| Compound | Symmetry | Case | Method | Result | measured |
|---|---|---|---|---|---|
| Mg2Si5N8 | Pmn21 | - | r²SCAN | volume 12.0 Å³/atom | - |
| PbY5Te4 | I4/m | - | r2SCAN+rVV10 | magnetic moment 0.00 μB/atom | - |
| Bi | C2/m | (111) surface | r2SCAN+rVV10 | work function 4.11 eV | Bi (R-3m): work function = 4.23 eV (single crystal, (111) face, two-photon photoemission) |
| YBiGeO5 | Pbca | - | r²SCAN | density 6.62 g/cm³; energy above competing phases -29 meV/atom; cohesive energy 5.46 eV/atom | - |